## ScTiIrGa in P4mm
HSE12 results
mean atomic volume: 16 Å^3/atom

## Ti₂Cd in I4/mmm
DFT-PBEsol results
mean atomic volume: 18 Å^3/atom
experiment: volume 18.36 Å³/atom (diffraction)

## NaAsH₂ in Cm
DFT-PBEsol results
mean atomic volume: 16 Å^3/atom

## Sc₃Te in Cmcm
DFT (LDA) results
mean atomic volume: 22 Å^3/atom

## niobium gallium carbide MAX phase, -1.2% isotropic strain within the (112̄0) plane
PET-MAD-S 1.6 (machine-learned potential) results
mean atomic volume: 14 Å^3/atom

## ordered RbNaSe₀.₅Te₀.₅ in P4mm
DFT (LDA) results
mean atomic volume: 32 Å^3/atom

## CuTlO₂ in R3̄m
r²SCAN+rVV10 results
mean atomic volume: 15 Å^3/atom

## NbRuIrMo in Pmmm
DFT (r2SCAN) results
mean atomic volume: 15 Å^3/atom